r²SCAN gives AlB2-type VB2 in P6/mmm an atomic volume of 7.8 Å³ per atom. Experimentally, VB2 (P6/mmm) has a volume of 7.82 Å³/atom (diffraction).